GaCsSi7Te12 (P1) by GGA-PBEsol -> atomic volume 43.9 A^3/atom
(SF3)(BF4) (P213) by optB86b-vdW -> atomic volume 13.9 A^3/atom [measured: (SF3)(BF4) (Pnma): volume 13.77 Å³/atom (diffraction)]